Simulation summary

Formula; Symmetry; Case; Theory; Volume [Å³/atom]; experimental value
cubic lead(II) titanate; Pm-3m; -; DFT-PBE; 12.5; PbTiO3 (P4mm): volume 12.67 Å³/atom (158 K, diffraction)
elemental bismuth (Bi); Pmma; initial space group: Pmma; DFT-PBEsol; 33.2; Bi (R-3m): volume 35.38 Å³/atom (diffraction)
ω-columbium; P6/mmm; -; PET-OMat-S (machine-learned potential); 18.7; Nb (Im-3m): volume 18.07 Å³/atom (diffraction)
OTa6; C2/m; -; DFT-PBEsol; 16.0; -
GeO6SiSn; P1; -; DFT-r2SCAN; 14.4; -
TlI-type silver monochloride; -; -; SevenNet-l3i5 (machine-learned potential); 21.9; AgCl (Fm-3m): volume 21.33 Å³/atom (diffraction)
carborundum (SiC); P-6m2; -; DFT-PBEsol; 9.0; SiC (R3m): volume 10.36 Å³/atom (diffraction)
hexagonal GaTe; P63/mmc; -; PBE+D3(BJ); 29.9; GaTe (C2/m): volume 29.94 Å³/atom (diffraction)
CdO4Sn2Zn; P4mm; -; DFT-PBE; 17.7; -
TiMoN2; P3m1; -3% biaxial strain in the (10-10) plane; PET-MAD-S 1.6 (machine-learned potential); 9.6; -
KLi7Ni2O6; C2/m; -; PBE+U; 11.3; -
rock-salt holmium monoarsenide; -; -; MACE-MPA-0 (machine-learned potential); 24.4; volume 24.02 Å³/atom (diffraction)
Al3BSb2As2; Pmm2; -; SCAN; 23.2; -
HfNSi; Cmmm; -; PET-OMat-S (machine-learned potential); 13.9; -
SSbTh; P4/nmm; -; AM05; 24.1; -
AgAuIn3; C2; -; MACE-MPA-0 (machine-learned potential); 23.7; -
AsCa2F; P-3m1; -; PBE+D3(BJ); 23.4; -
hafnium(IV) silicate (HfSiO4); Pmmm; under 5 GPa; MACE-MPA-0 (machine-learned potential); 10.3; HfSiO4 (I41/amd) at ambient pressure: volume 10.73 Å³/atom (diffraction)
LiCd; Pm-3m; -; revPBE; 18.9; -
AgLi2Pd; Fm-3m; -; DFT-r2SCAN; 14.1; -
strontium titanium trioxide (SrTiO3); P4/mbm; -; DFT-PBEsol; 11.8; SrTiO3 (Pm-3m): volume 11.85 Å³/atom (diffraction)
GeHfO8Si2; I-4; -; DFT-PBEsol; 9.3; -
CdIn4O8Zn; F-43m; under 20 GPa; DFT-r2SCAN; 12.1; -
GeO8Sn3; R-3; -; rigid-ion Morse (force field); 10.5; -
BaYAs; I4/mmm; +2% biaxial strain in the (110) plane; PET-OMAD-S (machine-learned potential); 28.2; -
cubic CsPbBr3; Pm-3m; -; LAK; 42.6; volume 40.45 Å³/atom (diffraction)
AlC6Ta8Ti; P-6m2; -; MACE-MPA-0 (machine-learned potential); 12.9; -
NbO8Ta2V; Cmmm; (010) plane strained biaxially by -1%; DFT-PBEsol; 11.2; -
wurtzite aluminium antimonide; -; (0001) plane strained biaxially by -3%; PET-OMAD-S (machine-learned potential); 27.8; unstrained AlSb (F-43m): volume 28.86 Å³/atom (diffraction)
CHf2Mo2N3; R-3m; -; PET-MAD-S 1.6 (machine-learned potential); 11.2; -
Mo4S7Se; Pm; (001) plane strained biaxially by -1.5%; PBE+D3(BJ); 17.2; -
SrPb; Cmcm; -; WC; 35.5; volume 35.66 Å³/atom (diffraction)